When OsRuN₄ [No. 31] (superlattice with a 2 + 2 repeat) is calculated with DFT (r2SCAN), the atomic volume is 9.0 Å3/atom. When LaNbO₄ [No. 36] is calculated with hybrid DFT (HSE06), the formation energy per atom is -3.31 eV/atom. We ran OFR2 on BaRh3Pb2 [P6/mmm] and found that its density of states within about 0.4 eV of the Fermi energy is 0.497 states/eV per atom. When ZnPd₃ [No. 194] is calculated with optPBE-vdW (remark: doubtful: it includes the strain energy of another functional's geometry), the formation energy per atom is -0.27 eV/atom. When SrCaMg₂Cu₄ [No. 123] (superlattice with a 1 + 1 repeat) is calculated with DFT-PBEsol, the computed energy gap is 0.00 eV. When a sheet of ErHCl (two layers, parallel, Cl over Cl) is calculated with r2SCAN+D3(BJ), the density of states within about 0.2 eV of the Fermi energy is 2.080 states/eV per atom, the spin polarization around the Fermi energy is -97.16 %, the largest on-site spin moment is 2.789 μ_B and the bilayer E_bind per unit area is 0.161 J m⁻². We ran PBEsol+DMFT on TaNi [No. 51] and found that its highest long-lived on-site d-electron moment in the paramagnetic (PM) phase is 0.080 μ_B, its max. d-shell μ_inst is 1.061 μ_B and its quasiparticle mass enhancement is 1.155. We ran mBEEF on tetragonal BaTiO₃ and found that its atomic volume is 13.1 Å3/atom. In the lab, it shows a volume of 12.86 Å³/atom (diffraction). When BaSrSb4 [Pm] (1 + 1 superlattice) is calculated with MS-PBEl, the density of states within about 0.4 eV of the Fermi energy is 0.193 states/eV per atom. We ran DFT-PBEsol on MgCdTeSe [Cm] (4 + 4 superlattice) and found that its formation energy per atom is -0.67 eV/atom. We ran hybrid DFT (HSE06) on Hf₂Zr₂RuRh₃ [No. 8] (superlattice with a 2 + 2 repeat) and found that its computed energy gap is 0.00 eV. We ran DFT (r2SCAN) on WRe₄Al [No. 216] and found that its cell parameter a is 7.229 Å, its volumetric mass density is 16.80 g/cm³, its mean NN distance is 2.691 Å and its average distance between Re and its 6 nearest neighbours is 2.556 Å.